Q: What does r2SCAN give for Ni6Co11Th2 in R-3m, No. 166?
A: The V/N is 12.8 Å³/atom.

Task: estimate the PBE result for KHS in R3m.
Answer: V/N 24.1 Å³/atom

Q: What does r2SCAN give for NiPb2TeO6 in C2/m, No. 12?
A: The V/N is 12.7 Å³/atom.

Q: What does r2SCAN give for PmMg4Zn2 in Fmmm?
A: The V/N is 21.3 Å³/atom.

Task: estimate the r2SCAN result for Ba7O2(O2)5 in I4/mmm.
Answer: V/N 17.7 Å³/atom

Task: estimate the r2SCAN result for ZrSrO3 in Cmcm, No. 63.
Answer: V/N 13.9 Å³/atom
In experiments on ZrSrO3 (Pnma), the volume is 13.79 Å³/atom (diffraction).

Task: estimate the r2SCAN+rVV10 result for L10 CoPt in P4/mmm.
Answer: V/N 13.2 Å³/atom
In the lab, CoPt (P4/mmm) shows a volume of 13.34 Å³/atom (diffraction).

Task: estimate the r2SCAN result for β-AlLiSiO4 in P6222, No. 180.
Answer: V/N 12.8 Å³/atom
In experiments on AlLiSiO4 (Pna21), the volume is 11.54 Å³/atom (diffraction).

Task: estimate the r2SCAN+rVV10 result for FeLiSiO4 in I-4, No. 82.
Answer: V/N 11.9 Å³/atom

Task: estimate the r2SCAN result for BeZr2B3 in Pmma, No. 51 (NM calculation).
Answer: V/N 11.0 Å³/atom

Task: estimate the r2SCAN result for Ni3SrO6 in C2/m, No. 12.
Answer: V/N 12.0 Å³/atom

Task: estimate the r2SCAN result for Sn2Rh2Sc in P-3m1, No. 164.
Answer: V/N 19.2 Å³/atom